Simulation summary

tetragonal BaAl2SnO6 (P4/mmm)
functional: PBEsol
volume: 10.8 A^3/atom

orthorhombic TaNbP2 (Pmm2)
functional: PBEsol
wavenumber of the lowest-lying optical phonon at the Brillouin zone centre (negative if imaginary): 123.5 1/cm

stishovite-type beryllium fluoride
functional: GW (G₀W₀@PBE)
theoretical min. direct gap: 13.24 eV

tetragonal CsKMn2F6 (P4/mmm)
functional: PBE+U
lattice parameter a: 6.125 angstrom
length of lattice vector c: 4.313 angstrom

monoclinic In3GaSbAs3 (Pm), (001) plane strained biaxially by -2.25%
functional: PBE
longest As–X distance (X = first-shell neighbor): 2.756 angstrom
ε_zz (z normal to the (001) plane): 1.623 %

hexagonal LuAuGe (P63mc)
functional: r2SCAN
remark: doubtful
density of states N(E) averaged over approximately E_F ± 0.2 eV: 0.104 states/eV per atom

orthorhombic germanium disulfide (Ibam)
functional: r2SCAN+D3(BJ)
volume: 25.8 A^3/atom
measured: GeS2 (I-42d): volume 22.88 Å³/atom (diffraction)

orthorhombic Ge2SSe (Amm2)
functional: LDA
formation energy per atom: -0.25 eV/atom

monoclinic hafnium titanate (Cm)
functional: PBE
remark: doubtful
direction-averaged hole mass m_h (harmonic mean): 7.993 m₀

Ag2GaVTe4 (I-4)
functional: PET-OMat-S (machine-learned potential)
remark: without LO-TO splitting
highest-frequency Γ mode without LO–TO splitting: 242 1/cm

Ga3PAs2 (Imm2), -1.5% uniaxial strain along [001]
functional: HSE06@PBE
theoretical min. direct gap: 1.338 eV

hexagonal VReTe4 (P-6m2), under 0.5 GPa
functional: r2SCAN+rVV10
density of states N(E) averaged over approximately E_F ± 0.2 eV: 0.435 states/eV per atom
spin polarisation near the Fermi level: 79.12 %
maximum local spin moment: 1.482 μ_B

Co3In2Te2 (R-3m)
functional: r2SCAN
density of states N(E) averaged over approximately E_F ± 0.2 eV: 0.423 states/eV per atom
spin polarisation near the Fermi level: -30.34 %
maximum local spin moment: 1.413 μ_B

rhombohedral LaCuAsCl (R3m)
functional: PBE
theoretical E_g: 1.83 eV

trigonal SiGe (P3m1)
functional: LDA
formation energy per atom: 0.02 eV/atom

Mg3ZnO4 (R-3m), +1% uniaxial strain along [0001], other dimensions held
functional: SevenNet-0 (machine-learned potential)
total energy per atom referenced to zero strain: 0.850 meV/atom
σ_uniaxial (tensile > 0): 2.762 GPa

cubic KSb2 (Fd-3m)
functional: PET-OMAD-S (machine-learned potential)
v_L (polycrystal): 3.402 km s⁻¹
shear sound speed (polycrystalline): 1.845 km s⁻¹
θ_D from elastic constants: 195.5 K

rhombohedral sodium indate (R-3m), under 10 GPa
functional: HSE06@PBE
theoretical E_g: 3.74 eV
measured: NaInO2 (R-3m) at ambient pressure: band gap 3.9 eV (powder)

cubic trinickel silicide (Pm-3m)
functional: LAK
average band velocity magnitude at E_F: 1.671 10⁵ m/s

tetragonal PbTiO2Te (I4mm)
functional: PBEsol
volumetric mass density: 7.986 g/cm3
mean NN distance: 2.307 angstrom
lattice parameter a: 3.641 angstrom
length of lattice vector c: 13.01 angstrom
avg. NN distance at the Ti site (4 neighbors): 1.978 angstrom

monoclinic In4GaAlP6 (Cm)
functional: PBEsol
volume: 23.6 A^3/atom

Cu2ScGaO4 (P-3m1)
functional: LDA
volume: 11.5 A^3/atom

hexagonal Mn3Cu3Sn2 (P-6m2)
functional: PBE
DOS(E_F): 0.827 states/eV per atom
spin polarisation near the Fermi level: -54.31 %
maximum local spin moment: 2.656 μ_B

rock salt silver chloride, (110) plane strained biaxially by +1.5%
functional: PET-OMAD-S (machine-learned potential)
volume: 20.3 A^3/atom
measured: unstrained AgCl (Fm-3m): volume 21.33 Å³/atom (diffraction)